DFT results

With HISS, we obtain for orthorhombic Fe5PdPt2 (space group Imm2) (in the Mn2Fe5Pd lattice) a near-Fermi-level density of states (DOS, window half-width ≈ 0.2 eV) of 0.357 states/eV per atom, a spin polarization P close to the Fermi level of -39.04 % and a maximum site-projected spin moment of 3.169 μ_B.
With BEEF-vdW, we obtain for rhombohedral Ba2Ni3Pt (space group R-3m) (-2% [0001] uniaxial strain) a near-Fermi-level density of states (DOS, window half-width ≈ 0.2 eV) of 0.427 states/eV per atom.
With AM05, we obtain for Pd3In2 (space group Fddd) (on the lattice of Au3In2) a near-Fermi-level density of states (DOS, window half-width ≈ 0.2 eV) of 0.445 states/eV per atom.
Calculations on trigonal Au2BiIn2 (space group P3m1) with r2SCAN yield a near-Fermi-level density of states (DOS, window half-width ≈ 0.2 eV) of 0.407 states/eV per atom.
Calculations on cubic AgNi7 (space group Fm-3m) with r2SCAN yield a near-Fermi-level density of states (DOS, window half-width ≈ 0.2 eV) of 1.175 states/eV per atom, a spin polarization P close to the Fermi level of -78.70 % and a maximum site-projected spin moment of 0.823 μ_B.
With MGGAC, we obtain for trigonal Mg2SnY3 (space group P-3m1) (-1.2% (0001) biaxial strain) a near-Fermi-level density of states (DOS, window half-width ≈ 0.2 eV) of 0.467 states/eV per atom.
With LDA, we obtain for hexagonal Ga4MgSr (space group P6/mmm) a near-Fermi-level density of states (DOS, window half-width ≈ 0.2 eV) of 0.452 states/eV per atom.
With PBEsol, we obtain for orthorhombic BaO3Pd2 (space group Cmmm) (in the BaCu2O3 lattice) a near-Fermi-level density of states (DOS, window half-width ≈ 0.2 eV) of 0.781 states/eV per atom.
Calculations on orthorhombic Co2HfZn2Zr (space group Amm2) (sheared by +1.5% between the [010] and [100] axes) with LDA yield a near-Fermi-level density of states (DOS, window half-width ≈ 0.2 eV) of 0.565 states/eV per atom.
With r²SCAN+rVV10, we obtain for Sn2TiTe2Se4 (space group C2/m) (-3% biaxial strain in the (001) plane) a near-Fermi-level density of states (DOS, window half-width ≈ 0.2 eV) of 0.368 states/eV per atom, a strain energy of 13.78 meV per atom and a mean biaxial stress (tension positive) of -2.755 GPa.
With TM, we obtain for Mn3Ge (space group Pm-3m) (-1.5% uniaxial strain along [001]) a near-Fermi-level density of states (DOS, window half-width ≈ 0.2 eV) of 1.023 states/eV per atom, an average Fermi velocity of 2.074 10⁵ m/s, a spin polarization P close to the Fermi level of 45.69 % and a maximum site-projected spin moment of 1.802 μ_B. In the lab, Mn3Ge (P63/mmc) shows an ordered moment of 2.5 μB (for Mn, roughly, at 100 K, by neutron diffraction, on a powder).
Calculations on tetragonal HfPd (space group P4/nmm) (-1.5% (110) biaxial strain) with PBEsol yield a near-Fermi-level density of states (DOS, window half-width ≈ 0.2 eV) of 0.798 states/eV per atom, an average Fermi velocity of 2.962 10⁵ m/s, a strain energy of 8.632 meV per atom and a mean biaxial stress (tension positive) of -4.867 GPa.
With AM05, we obtain for tetragonal GaIn2Zr3 (space group P4/mmm) a near-Fermi-level density of states (DOS, window half-width ≈ 0.2 eV) of 0.716 states/eV per atom.
Calculations on IrPd2Ge4 (space group P-1) (+2% uniaxial strain along [001]) with PBEsol (remark: doubtful: it relaxed to a cell whose proportions differ from the given one's by over 8%) yield a near-Fermi-level density of states (DOS, window half-width ≈ 0.2 eV) of 0.296 states/eV per atom, a strain energy of 3.827 meV per atom and a stress along the uniaxial loading direction (positive for tension) of 3.840 GPa.
Calculations on Ru4Ir5 (space group I4/mmm) with r²SCAN+rVV10 yield a near-Fermi-level density of states (DOS, window half-width ≈ 0.2 eV) of 0.854 states/eV per atom.
Calculations on hexagonal CoGeMo (space group P6_3mc) (at 6 GPa) with mBEEF yield a near-Fermi-level density of states (DOS, window half-width ≈ 0.2 eV) of 0.960 states/eV per atom.
With rev-vdW-DF2, we obtain for monoclinic Mo3Ru (space group P2_1/m) a near-Fermi-level density of states (DOS, window half-width ≈ 0.2 eV) of 0.948 states/eV per atom.
With optB86b-vdW, we obtain for Zr4AsSe5 (space group C2/m) a near-Fermi-level density of states (DOS, window half-width ≈ 0.2 eV) of 0.424 states/eV per atom.
Calculations on Pd2NiSiGe2 (space group P-4m2) with SG4 yield a near-Fermi-level density of states (DOS, window half-width ≈ 0.2 eV) of 0.306 states/eV per atom.
With vdW-DF-C09, we obtain for monoclinic AuCu3La4Rh2 (space group Cm) a near-Fermi-level density of states (DOS, window half-width ≈ 0.2 eV) of 0.629 states/eV per atom.
Calculations on orthorhombic CV3 (space group Cmcm) with r²SCAN+rVV10 yield a near-Fermi-level density of states (DOS, window half-width ≈ 0.2 eV) of 0.486 states/eV per atom.
Calculations on CaAgSb (space group P-6m2) with r2SCAN yield a near-Fermi-level density of states (DOS, window half-width ≈ 0.2 eV) of 0.150 states/eV per atom.
With MS1, we obtain for Mg3La3Pt2Pd (space group P-62m) (+1% biaxial strain in the (0001) plane) a near-Fermi-level density of states (DOS, window half-width ≈ 0.2 eV) of 0.712 states/eV per atom, a strain energy of 1.159 meV per atom and a mean biaxial stress (tension positive) of 0.755 GPa.
Calculations on orthorhombic PtRu3 (space group Imm2) with PBEsol yield a near-Fermi-level density of states (DOS, window half-width ≈ 0.2 eV) of 1.062 states/eV per atom, an average Fermi velocity of 3.943 10⁵ m/s, a Voigt–Reuss–Hill shear modulus of 155.7 GPa, an E_Hill of 404.0 GPa, a Poisson's ratio (Voigt–Reuss–Hill average) of 0.298 and a longitudinal acoustic velocity (polycrystalline average) of 5.990 km/s.